First-principles data

Cu3Au-type Ni3Mn(111), 4.0 Å thick layer by PBEsol -> work function 4.88 eV
CoAuPb4(100) (I422, No. 97), 6.9 Å thick layer by LDA -> work function 3.87 eV
TiMoC (P3m1), (11-20) surface, 7.5 Å film by LDA -> work function 3.77 eV
C49 TiSi2 (Cmcm), (001) surface, 5.3 Å film by PBEsol -> work function 4.50 eV [observed: TiSi2 (Fddd): work function 3.95 eV]
NiAs-type chromium antimonide(10-10), 6.8 Å thick layer by LDA -> work function 4.97 eV
IrPtSi2(010) (P21/m, No. 11), 5.3 Å thick layer by LDA -> work function 4.92 eV
monoclinic dicopper tin trisulfide(010), 11.4 Å thick layer by PBEsol -> work function 5.00 eV
LaNi2Si2, slab model of the (100) surface, around 8 Å in thickness, indices relative to the ordered structure's axes, outermost La exchanged for Ca by r2SCAN+rVV10 -> work function 4.17 eV
L11 NiCu(11-20) (R-3m, No. 166), 6.2 Å thick layer by LDA -> work function 4.84 eV
beta-tin nitride(0001) (P63/m, No. 176), 8.6 Å thick layer by PBE+D3 -> work function 5.55 eV
rock-salt tantalum carbide(110), 6.3 Å thick layer by RPBE -> work function 3.99 eV [observed: TaC (Fm-3m): work function 3.93 eV (298 K)]
LaFeSi(100) (P4/nmm, No. 129), 16.2 Å thick layer by r2SCAN (remark: doubtful) -> work function 3.10 eV [observed: LaFeSi (P4/nmm): work function 3.2 eV (powder)]
PdNiB(100) (Pmn21, No. 31), 4.6 Å thick layer by PBE -> work function 4.79 eV
IrNiGeSi (Pmc21), (010) surface, 5.9 Å film by PBEsol (remark: doubtful) -> work function 4.93 eV
W2MoSi6(001) (C222, No. 21), 13.2 Å thick layer by r2SCAN+D3(BJ) -> work function 4.19 eV
PtPdSi(100) (I-4m2, No. 119), 6.1 Å thick layer by r2SCAN -> work function 4.92 eV